Computed values

formula & space group & system & method & result & experiment \\
\hline
cobalt sulfarsenide & #29 & - & DFT-r2SCAN & cell volume per atom 14.4 Å³ per atom & volume 14.51 Å³/atom (diffraction) \\
PbZrO4 & #88 & - & DFT-PBEsol & G-modulus 41 GPa; Young's modulus of elasticity 113 GPa & - \\
Li6Pd2Si & R-3m & - & DFT-r2SCAN & heat of formation -0.38 eV/atom & - \\
CoFe3(PO4)4 & Pm & - & r²SCAN+U & D_calc 3.68 g/cm3; formation energy ΔE_cp relative to the most competing phases 20 meV per atom & - \\
LaPtSb & #216 & - & DFT-r2SCAN & ΔE (ZrBeSi-type phase − this phase) -39 meV per atom & - \\
CaZnSi & #194 & - & DFT-r2SCAN & K_0 60 GPa & - \\
Ca3Bi2O & #55 & - & DFT-HSE06 & calculated E_gap 0.00 eV & - \\
V2GeN & #194 & - & DFT-r2SCAN & K_0 160 GPa & - \\
KI & Fm-3m & (100) surface & DFT-r2SCAN & E_vac − E_VBM 5.98 eV & KI (Fm-3m): ionisation energy 7.3 eV (photoemission threshold) \\
fluorite cadmium fluoride & - & - & DFT-r2SCAN & D_calc 6.39 g/cm3; formation energy ΔE_cp relative to the most competing phases -860 meV per atom; cohesive energy (E_coh) 3.44 eV/atom & density 6.33 g/cm³ (298 K), cohesive energy 229.8 kcal/mol \\
Ba2(BO3)Br & P-3m1 & - & diffusion Monte Carlo on cohesion (with LDA's fixed nodes) & DMC atomization energy per atom 5.81 eV/atom & - \\
BaGeSe3 & #64 & - & DFT-HSE06 & calculated E_gap 1.67 eV & - \\